Task: estimate the the Bethe-Salpeter equation (on r²SCAN's bands) result for Ti2O3F2 in Cmmm.
Answer: Bethe-Salpeter binding energy Eb of the first singlet exciton 0.784 eV, energy separation from S1 to the first bright excitonic state 118 meV, total oscillator strength per unit volume of the lowest-energy bright exciton 3.53 per nm³, oscillator strength f of the lowest-energy bright exciton, maximized over light polarization 10.6 per nm³ and ΔEST 32.3 meV

Q: What does r2SCAN give for Na5Li3Nb8O24 in R3, rhombohedral?
A: The minimum principal piezoelectric strain coefficient for a field along the polar axis is -0.1 pC/N, the k²_max (thickness-shear mode) is 65.4 %, the max. clamped-film piezoelectric constant e31,f is 5.98 C/m2 and the highest thin-film figure of merit for energy harvesting (e31,f²/ε) is 58.3 GPa.

Q: What does r2SCAN give for BaCo2In6Ga3 in P6/mmm, hexagonal?
A: The phonon-limited resistivity at 300 K along the most conductive direction (r2SCAN) is 15.28 μΩ cm, the r2SCAN electrical resistivity anisotropy ratio (max/min) is 1.45, the phonon-limited resistivity at 77 K from the Ziman formula (r2SCAN) is 3.50 μΩ cm, the temperature coefficient of the phonon-limited resistivity at 300 K in r2SCAN is 0.353 % per K, the Drude mean free time of electrons at 300 K from the r2SCAN functional is 27.4 fs and the unscreened plasma frequency ωp from the r²SCAN functional is 3.04 eV.

Task: estimate the r²SCAN+rVV10 result for Zn(NH2)F in P212121, orthorhombic.
Answer: formation energy -1.1 eV/atom

Q: What does PBEsol give for Sc4GeSi3 in Pmm2, orthorhombic?
A: The cell volume per atom is 18 Å³/atom.

Task: estimate the r2SCAN result for Ba2Mn2SbPF2 in P4mm.
Answer: maximum magnetic moment on an individual atom 3.96 μB, net magnetization 0.00 T and magnetic energy difference ΔE = E_other − EFM (lowest-energy other order) -390 meV per magnetic atom

Q: What does PBEsol, Reuss's bound at 300 K give for Lu3ThSn2C2 in P3m1, trigonal?
A: The PBEsol-calculated K_Reuss at 300 K is 85.6 GPa.

Task: estimate the HSE06 result for C-type Lu2Si2O7.
Answer: net spin moment 0.0 μB/atom

Q: What does an independent-particle absorption spectrum (r²SCAN, shifted to HSE06's gap) give for rhombohedral SbI3 in R-3, rhombohedral?
A: The photon energy at which the absorption coefficient reaches 1 μm⁻¹ is 2.58 eV, the electronic contribution to the relative permittivity at the independent-particle level is 7.96 and the calculated optical absorption edge minus bandgap is 0.00 eV.
Experimentally, it has an electronic permittivity of 4.4 (along c).

Task: estimate the GW (G0W0 from r²SCAN) result for K2P3 in Fmmm, orthorhombic.
Answer: calculated band gap 1.9 eV

Task: estimate the r2SCAN result for NiSi2 in Fm-3m.
Answer: cell volume per atom 13 Å³/atom
As measured, it has a volume of 13.17 Å³/atom (diffraction).

Q: What does HSE06 give for CsLiMoO4 in F-43m, cubic?
A: The calculated min. direct gap is 6.17 eV.
In experiments on CsLiMoO4 (F-43m), the optical gap is 4.2 eV (single crystal, optical absorption edge).

Q: What does HSE06 give for Ca2(CN2)F2 in P-1 (remark: without LO-TO splitting)?
A: The top zone-centre optical mode is 2070 cm-1.

Q: What does r2SCAN give for YZnSi in P-6m2, hexagonal?
A: The cell volume per atom is 20 Å³/atom.

Task: estimate the HSE06 result for ilmenite-type MgTiO3.
Answer: ε_inf 4.10, frequency of the lowest-lying optic mode at the zone centre 225 cm-1 and frequency of the highest optical mode at the Γ point (LO–TO splitting included) 830 cm-1

Task: estimate the PBEsol result for Zr2AlC MAX phase in P63/mmc.
Answer: formation energy -0.7 eV/atom

Q: What does r2SCAN give for CdI2-type GeI2 in P-3m1, trigonal?
A: The electron DOS mass is 0.42 m_0, the lightest principal electron mass is 0.26 m_0, the effective electron mass mn* in the direction of largest mass is 1.49 m_0, the splitting between the lowest and next conduction bands at the conduction band minimum is 0.42 eV, the hole DOS mass is 3.98 m_0 and the effective hole mass mh* along the direction of smallest mass is 1.08 m_0.

Q: What does r²SCAN+rVV10 give for Hf3InN in Cmcm, orthorhombic?
A: The formation energy is -1.0 eV/atom.

Task: estimate the r2SCAN result for NbGeSb in P4/nmm, tetragonal.
Answer: cell volume per atom 19 Å³/atom

Task: estimate the r2SCAN result for CuCl in P42/ncm, tetragonal.
Answer: net spin moment 0.0 μB/atom

Task: estimate the r2SCAN result for ScPd5H4 in Cmmm, orthorhombic.
Answer: mass density 9.33 g/cc, energy above the lowest-energy combination of other phases 13 meV/atom, cohesive energy 3.78 eV/atom and density of states at the Fermi level 0.22 per eV per atom

Task: estimate the r2SCAN result for CsRbCoH5 in P21/m, monoclinic.
Answer: calculated band gap 1.5 eV

Task: estimate the r²SCAN, static, by perturbation theory result for Sr2SiP4 in I-42d, tetragonal.
Answer: powder average of the second-order non-linear coefficient d at zero frequency 9.16 pm/V and maximum co-polarised NLO coefficient d in the static limit 12.52 pm/V

Q: What does linear response in PBEsol give for La2CCl in R-3m, rhombohedral?
A: The EPC constant λ is 0.39.

Q: What does r2SCAN give for trirutile ZnTa2O6 (remark: without LO-TO splitting)?
A: The top zone-centre optical mode is 890 cm-1.

Task: estimate the HSE06 result for tetragonal BaTiO3 in P4mm, tetragonal.
Answer: formation energy -3.2 eV/atom
Experiment gives it a formation enthalpy of -1660 kJ/mol (298 K, Barin's thermochemical tables).

Task: estimate the HSE06 result for Ga3PTe3 in Pc, monoclinic.
Answer: calculated min. direct gap 0.66 eV

Task: estimate the r2SCAN result for MoO3 in Pm-3m, cubic (remark: without LO-TO splitting).
Answer: top zone-centre optical mode 525 cm-1
As measured, MoO3 (α, orthorhombic, Pnma) has a highest zone-centre phonon of 995 cm⁻¹ (powder, Raman-active modes only, Raman scattering).

Task: estimate the G0W0 from r²SCAN, before the exciton result for Ba2AgF7 in P-1, triclinic.
Answer: calculated fundamental gap from G0W0 without electron–hole interaction 3.79 eV

Task: estimate the r2SCAN result for MoPd3Cu2H in P4/mmm, tetragonal.
Answer: mass density 10.61 g/cc, cohesive energy 4.07 eV/atom and density of states at the Fermi level 0.452 per eV per atom

Q: What does r²SCAN+rVV10 give for TlSr2BiS4 in Cmmm, orthorhombic?
A: The electron DOS mass is 0.26 m_0, the lightest principal electron mass is 0.14 m_0, the effective electron mass mn* in the direction of largest mass is 0.96 m_0, the splitting between the lowest and next conduction bands at the conduction band minimum is 0.67 eV, the hole DOS mass is 0.19 m_0 and the effective hole mass mh* along the direction of smallest mass is 0.16 m_0.

Task: estimate the r2SCAN result for Ca2Bi5Sb in P4/mmm, tetragonal.
Answer: hyperbolic bandwidth 0.00 eV, chroma in the L*a*b* color space 3, color coordinate L* 89, red–green coordinate a* 2, b* color value (+ yellow, − blue) 2 and minimum plasma energy over polarizations 6.61 eV